Computed values

- ordered Cd0.5Zn0.5S0.5Se0.5 in P3m1, trigonal: PBE+D3(BJ) calculated largest spacing between adjacent energy levels near the Fermi level 0.949 eV, calculated ε(lowest unoccupied) − ε(highest occupied) 0.949 eV [lab value: Cd0.5Zn0.5S0.5Se0.5 (wurtzite, P63mc): band gap = 2.43 eV (film, 300 K, optical transmission)]
- ordered GaP0.25As0.75 in R3m, rhombohedral, Si substitutional on Ga (SiGa) (site 4 of 4), in-plane biaxial strain of -0.5%, (0001) orientation (pseudocubic {111}), 1-in-16 substitution: r2SCAN meta-GGA calculated largest spacing between adjacent energy levels near the Fermi level 0.775 eV, calculated ε(lowest unoccupied) − ε(highest occupied) 0.000 eV [lab value: GaP0.25As0.75 (alloy, F-43m): band gap = 1.72 eV (film, photoluminescence)]
- MnHfO3 in R3c, rhombohedral, neutral O vacancy defect (VO), 40-atom simulation cell: r2SCAN meta-GGA calculated largest spacing between adjacent energy levels near the Fermi level 1.345 eV, calculated ε(lowest unoccupied) − ε(highest occupied) 1.345 eV
- GeSi2N4 in Cc, Sb substituting for Ge, 1 in 4: r2SCAN meta-GGA calculated largest spacing between adjacent energy levels near the Fermi level 1.579 eV, calculated ε(lowest unoccupied) − ε(highest occupied) 0.278 eV
- boron nitride (BN) in Cmc21, orthorhombic, (11-20) biaxial strain, ε∥ = +1.6%: GFN1-xTB (tight binding) calculated largest spacing between adjacent energy levels near the Fermi level 9.030 eV, calculated ε(lowest unoccupied) − ε(highest occupied) 9.030 eV [lab value: unstrained BN (h-BN, P63/mmc): band gap = 5.9 eV (approximate)]
- sodium metaantimonite (NaSbO2) in C2/c, monoclinic, neutral Na vacancy defect (VNa), 32-atom simulation cell: DFT-LDA calculated largest spacing between adjacent energy levels near the Fermi level 1.389 eV, calculated ε(lowest unoccupied) − ε(highest occupied) 0.000 eV
- B1 aluminium nitride: r2SCAN meta-GGA calculated largest spacing between adjacent energy levels near the Fermi level 5.556 eV, calculated ε(lowest unoccupied) − ε(highest occupied) 5.556 eV [lab value: AlN (hexagonal, P63mc): band gap = 6.0 eV]
- ilmenite-type zinc tin trioxide in R-3, rhombohedral: DFT-LDA calculated largest spacing between adjacent energy levels near the Fermi level 1.248 eV, calculated ε(lowest unoccupied) − ε(highest occupied) 1.248 eV [lab value: band gap = 3.7 eV (powder, optical absorption)]
- Sn3SSe5 in P3m1, trigonal: DFT-LDA calculated largest spacing between adjacent energy levels near the Fermi level 0.396 eV, calculated ε(lowest unoccupied) − ε(highest occupied) 0.396 eV [lab value: Sn3SSe5 (alloy, P-3m1): optical gap = 1.41 eV (300 K, piezoreflectance)]
- InAlO3 in R32, rhombohedral, Cl substitutional on O (ClO) (next to 2 Al and 2 In), sublattice concentration 1/24: PBEsol+D3(BJ) calculated largest spacing between adjacent energy levels near the Fermi level 2.129 eV, calculated ε(lowest unoccupied) − ε(highest occupied) 0.000 eV
- ordered Mg0.5Zn0.5O in P3m1, trigonal, neutral O vacancy defect (VO) (next to 4 Mg), 32-atom simulation cell: HSEsol calculated largest spacing between adjacent energy levels near the Fermi level 1.235 eV, calculated ε(lowest unoccupied) − ε(highest occupied) 1.235 eV [lab value: Mg0.5Zn0.5O (alloy, P63mc): band gap = 4.5 eV (film)]
- SrH4O3 in Pmc21, orthorhombic, Ba substitutional on Sr (BaSr), sublattice concentration 1/4: HSE06@PBE calculated largest spacing between adjacent energy levels near the Fermi level 6.177 eV, calculated ε(lowest unoccupied) − ε(highest occupied) 6.177 eV
- MoSSe in P-6m2, hexagonal, neutral Se-on-S antisite (SeS), biaxially strained by +2% in the (0001) plane, cell of 24 atoms: HSE06@PBE (remark: doubtful: the step to a band edge, which was taken from another method's bands, may not hold here) calculated largest spacing between adjacent energy levels near the Fermi level 1.010 eV, calculated ε(lowest unoccupied) − ε(highest occupied) 1.010 eV [lab value: MoSSe (P3m1): band gap = 1.96 eV (film, 1 layer, 13 K, scanning tunnelling spectroscopy)]
- ScSbTe3, sheet: HSE06 hybrid DFT calculated largest spacing between adjacent energy levels near the Fermi level 0.775 eV, calculated ε(lowest unoccupied) − ε(highest occupied) 0.775 eV
- stishovite (silicon(IV) oxide), neutral Si vacancy defect (VSi), 24-atom simulation cell: HSE03 calculated largest spacing between adjacent energy levels near the Fermi level 5.503 eV, calculated ε(lowest unoccupied) − ε(highest occupied) 0.000 eV, net spin magnetisation per cell 4 Bohr magnetons, maximum atom-resolved spin moment 0.488 Bohr magnetons [lab value: undoped SiO2 (P42/mnm): optical gap = 8.75 eV (single crystal, 290 K, optical absorption threshold)]
- Ti4PdPt3Ge4 in P-43m, cubic: revTPSS calculated largest spacing between adjacent energy levels near the Fermi level 0.905 eV, calculated ε(lowest unoccupied) − ε(highest occupied) 0.905 eV
- Cs3TeF in Pm-3m, cubic, As substitutional on Te (AsTe), sublattice concentration 1/7: HSE06@PBE (remark: doubtful: the run may have ended in a false, metastable or unconverged electronic or spin state) calculated largest spacing between adjacent energy levels near the Fermi level 1.668 eV, calculated ε(lowest unoccupied) − ε(highest occupied) 0.000 eV
- calcium difluoride (CaF2) in I4/mmm, tetragonal, neutral interstitial H atom (H_i), biaxially strained by +1.5% in the (001) plane, cell of 24 atoms: DFT (PBE) calculated largest spacing between adjacent energy levels near the Fermi level 3.299 eV, calculated ε(lowest unoccupied) − ε(highest occupied) 3.299 eV [lab value: undoped CaF2 (Fm-3m): band gap = 11.8 eV]
- CdZn5O6 in P3m1, trigonal, Fe substitutional on Zn (FeZn) (site 2 of 5), sublattice concentration 1/20: r2SCAN meta-GGA (remark: doubtful: the moment doesn't fit the electron count, so bands are partly filled on this k-mesh) calculated largest spacing between adjacent energy levels near the Fermi level 0.385 eV, calculated ε(lowest unoccupied) − ε(highest occupied) 0.000 eV
- InAl2N3 in P3m1, trigonal, Sn substitutional on In (SnIn), 25% Sn doping: DFT (PBEsol) calculated largest spacing between adjacent energy levels near the Fermi level 1.171 eV, calculated ε(lowest unoccupied) − ε(highest occupied) 0.000 eV
- Bi2O2S in I4/mmm, neutral Bi vacancy, 25-atom cell: HSE06 hybrid DFT calculated largest spacing between adjacent energy levels near the Fermi level 1.590 eV, calculated ε(lowest unoccupied) − ε(highest occupied) 0.000 eV, net spin magnetisation per cell 3 Bohr magnetons, maximum atom-resolved spin moment 0.351 Bohr magnetons
- InGaZnO4 in R3m, neutral Zn vacancy, 28-atom cell: DFT (PBE) calculated largest spacing between adjacent energy levels near the Fermi level 1.482 eV, calculated ε(lowest unoccupied) − ε(highest occupied) 0.021 eV [lab value: undoped InGaZnO4 (R-3m): band gap = 3.27 eV (powder, optical gap)]
- Ba2ZrSnO6 in Fm-3m, cubic: DFT (PBE) calculated largest spacing between adjacent energy levels near the Fermi level 3.673 eV, calculated ε(lowest unoccupied) − ε(highest occupied) 3.673 eV [lab value: BaZr0.5Sn0.5O3 (alloy, Pm-3m): band gap = 4.2 eV (UV-vis diffuse reflectance at room temperature)]
- Na2CaOF2 in P4/mmm, Li substituting for Na, 1 in 8: HSE06@PBE calculated largest spacing between adjacent energy levels near the Fermi level 3.816 eV, calculated ε(lowest unoccupied) − ε(highest occupied) 3.816 eV